DFT results

Within rVV10, C10H6Cl2AgI4N2 (space group P-1) is found to have a formation energy of -0.08 eV/atom.

Cs2RbLaF6 (space group Fm-3m) was studied in CAM-B3LYP, where its theoretical smallest direct gap equals 10.70 eV.

Within DFT-PBEsol, Zr2N2O (space group Cmc21) (using the Ti2N2O cell parameters) is found to have a mean distance to the nearest neighbour of 1.991 Å and a mean distance from the Zr site to its 4 nearest neighbours of 2.074 Å.

Ta2W4Mo (space group R-3m) (+2.4% uniaxial deformation along [0001], cell otherwise fixed) was studied in DFT-r2SCAN, where its density of states within about 0.2 eV of the Fermi level equals 0.344 states/eV per atom, its energy relative to the unstrained cell equals 10.31 meV/atom and its uniaxial stress, positive in tension equals 8.384 GPa.

Within r2SCAN0, Ba3CaAg4Se2Te2F4 (space group I4mm) (ε_biax = +1.6% in the (001) plane) is found to have a theoretical smallest direct gap of 2.855 eV.

RuIr7 (space group Fm-3m) was studied in vdW-DF3-opt1, where its volume equals 14.1 Å³/atom.

ZrPdAuIn (space group F-43m) (ε_biax = +1% in the (111) plane) was studied in DFT-PBEsol, where its volume equals 18.4 Å³/atom.

In experiments on unstrained CuH (P63mc), the volume is 8.36 Å³/atom (diffraction). wurtzite CuH (ε_biax = +2.4% in the (0001) plane) was studied in DFT-PBEsol, where its volume equals 7.9 Å³/atom.